Calculated properties

tetragonal intermetallic TaPtNiCu (space group I-4m2, no. 119) by SevenNet-0 (machine-learned potential) → volume 14 Å³/atom
orthorhombic YMn2PN(100) slab (space group Cmcm, no. 63), 7.1 Å film by LDA → density of states within about 0.2 eV of the Fermi level 0.775 states/eV per atom, spin polarisation near the Fermi level 9.03 %, largest spin moment on one atom 3.428 μB
orthorhombic intermetallic TiRu3Al2(010) slab (space group Cmmm, no. 65), 12.7 Å film by HSE06 → work function 4.7 eV
tetragonal intermetallic RuIr2Co(110) slab (space group P4/mmm, no. 123), 7.5 Å film by MACE-MPA-0 (machine-learned potential) → surface energy 2.7 J/m2
trigonal intermetallic Co6PdNi(11-20) slab (space group P3m1, no. 156), 3.8 Å film by HSEsol (remark: doubtful: the run may have ended in a false, metastable or unconverged electronic or spin state) → density of states within about 0.2 eV of the Fermi level 0.168 states/eV per atom, spin polarisation near the Fermi level 32.76 %, largest spin moment on one atom 2.344 μB
tetragonal intermetallic Fe5Pt4Pd (space group P4/mmm, no. 123) by PBEsol → volume 13 Å³/atom
triclinic ordered Ga2AlP0.5Sb0.5Bi2 (space group P1, no. 1) by PET-OMat-S (machine-learned potential) → shear modulus (Hill average) 23.40 GPa, Young's modulus (Hill average) 58.94 GPa, highest zone-centre vibration of the computed cell 302.1 cm⁻¹, energy of mixing from Ga4Al2PSb5 and Ga4Al2PBi5 in the R3 structure -1.281 meV/atom, Poisson's ratio (Hill average) 0.260, longitudinal speed of sound in a polycrystal 3.474 km/s
tetragonal Co9Se8 (cobalt selenide) (space group I4/mmm, no. 139), neutral Se monovacancy (4-fold site), 34-atom cell, Se-rich by SevenNet-l3i5 (machine-learned potential) → formation energy 3.4 eV
tetragonal intermetallic RhCo2Ni2Al5 (space group P4/mmm, no. 123) by PET-OMat-S (machine-learned potential) → volume 12 Å³/atom
hexagonal intermetallic MnCuGa (space group P-62m, no. 189) by r²SCAN → formation energy -0.2 eV/atom
tetragonal intermetallic TiNbMo2Al12 (space group I4/mmm, no. 139), neutral N in an interstitial position, 32-atom cell by revTPSS → density of states within about 0.4 eV of the Fermi level 0.327 states/eV per atom
cubic Ta6AlGe (tantalum aluminum germanide) (space group Pm-3, no. 200), Sb incorporated on the Ge sublattice, 1 in 4 by HSE06 → substitution energy 0.0 eV
tetragonal intermetallic NbPt8(001) slab (space group I4/mmm, no. 139), 5.9 Å film by rMS-RPBEl → density of states within about 0.2 eV of the Fermi level 0.916 states/eV per atom
BeTlSbCl6 (space group P3) by r2SCAN+rVV10 → theoretical band gap 4.0 eV
trigonal Ca3Al3Si2SbO14 (space group P321, no. 150) by HSE06 → theoretical widest gap near the Fermi level 6.041 eV, theoretical gap between filled and empty levels 6.041 eV
tetragonal intermetallic Ta12Os3Ru (space group I4/mmm, no. 139) by PET-OMat-S (machine-learned potential) → formation energy -0.3 eV/atom
PuZn2 (space group Fd-3m), Hf substituting for Pu, 1 in 8 by MS-B86bl (remark: doubtful: it includes the strain energy of another functional's geometry) → substitution energy 0.4 eV
YI3, sheet by HSE06 → electron affinity 3.5 eV
hexagonal YRu6As4 (yttrium ruthenium arsenide) (space group P-6m2, no. 187), neutral Ru monovacancy (12-fold site), 33-atom cell by HSEsol → density of states within about 0.4 eV of the Fermi level 0.378 states/eV per atom
AlInGa6Te6S2 (space group Cm) by PET-OMat-S+D3(BJ) (machine-learned potential) → shear modulus (Hill average) 16.52 GPa, Young's modulus (Hill average) 41.33 GPa, highest zone-centre vibration of the computed cell 374.5 cm⁻¹, energy of mixing from InGa3Te3S and AlGa3Te3S in the P3m1 structure -8.631 meV/atom, Poisson's ratio (Hill average) 0.251
Ga2AlBAs4 (space group P-42m) by HSE06 → theoretical widest gap near the Fermi level 1.184 eV, theoretical gap between filled and empty levels 1.184 eV
tetragonal CsGdTe4 (cesium gadolinium telluride) (space group P4/nbm, no. 125) by HISS → net magnetic moment 1.2 μB/atom
orthorhombic LaLuTa2N4O2 (space group Fmm2, no. 42) by r²SCAN → volume 13 Å³/atom
monoclinic Na6CrFeSi2C2O14 (space group Pm, no. 6) by BEEF-vdW (remark: not the ground state; doubtful: it includes the strain energy of another functional's geometry) → formation energy -2.0 eV/atom
tetragonal ordered In0.625Ga0.375Te (space group I4/mmm, no. 139), neutral Te monovacancy (next to 1 Ga and 5 In), 32-atom cell by HISS → density of states within about 0.4 eV of the Fermi level 0.342 states/eV per atom
rhombohedral LaAlO3, Pb incorporated on the Al sublattice, 7.14% Pb by r²SCAN → theoretical widest gap near the Fermi level 2.798 eV, theoretical gap between filled and empty levels 0.598 eV; vs experimental value: undoped LaAlO3 (R-3c): band gap = 5.6 eV (single crystal, optical measurement)
orthorhombic LaCo2AsN(100) slab (space group Cmcm, no. 63), 7.5 Å film by WC (remark: doubtful: it includes the strain energy of another functional's geometry) → surface energy 1.7 J/m2
SiGeBi2Te6 (space group P31m) by PBEsol+D3 → highest zone-centre vibration of the computed cell 404.1 cm⁻¹, energy of mixing from SiBiTe3 and GeBiTe3 in the P-31m structure 0.960 meV/atom
TiNiAl3 (space group Cmcm) by MACE-MPA-0 (machine-learned potential) (remark: doubtful: it relaxed to a cell whose proportions differ from the given one's by over 8%) → bulk modulus 123 GPa
orthorhombic GeSiCSn(100) slab (space group Pmm2, no. 25), 5.4 Å film by r2SCAN+SOC → work function 4.6 eV
monoclinic intermetallic Ni5Cu6 (space group C2/m, no. 12) by PBEsol → volume 11 Å³/atom
monoclinic CoMnS3 (cobalt manganese sulfide) (space group P2_1/m, no. 11) by WC → density of states within about 0.2 eV of the Fermi level 0.449 states/eV per atom, spin polarisation near the Fermi level -21.64 %, largest spin moment on one atom 2.343 μB